DFT results

CaCu4In (space group F-43m), -1.5% uniaxial strain along [001] by HSE06 → calculated band gap 0.00 eV
AgAlS2 (silver thioaluminate) (space group P3m1), ε_biax = -1% in the (10-10) plane by HSE06 → calculated band gap 2.91 eV; vs observed: unstrained AgAlS2 (I-42d): band gap 3.13 eV (single crystal, room-temperature gap)
chalcopyrite zinc tin nitride by vdW-DF3-opt2 (remark: doubtful: the gap is so narrow that the bands may be crossed or inverted) → calculated band gap 0.02 eV
RuIr3 (space group Cmmm) by HSEsol+SOC → calculated band gap 0.00 eV
ZrTa2AlC2 (space group P63mc) by r²SCAN-L → calculated band gap 0.00 eV
TaReSi (space group P-62m) by BEEF-vdW → calculated band gap 0.00 eV; vs observed: TaReSi (Ima2): band gap 0 eV (a metal, no gap)
ordered BaS0.2Se0.8 (space group Immm) by HISS → calculated band gap 3.16 eV
Sr2Y2AgAuSe6 (space group Amm2) by MVS → calculated band gap 1.90 eV
ordered In0.25Al0.75P0.25Sb0.75 (space group R3m), -2% [11-20] uniaxial strain by HSE06 → calculated band gap 0.94 eV
Sc3InO (space group Pm-3m) by HSE12 → calculated band gap 0.00 eV
WPt8 (space group I4/mmm) by HSE06 → calculated band gap 0.00 eV
YLuV2O8 (space group I-4m2) by HISS → calculated band gap 5.39 eV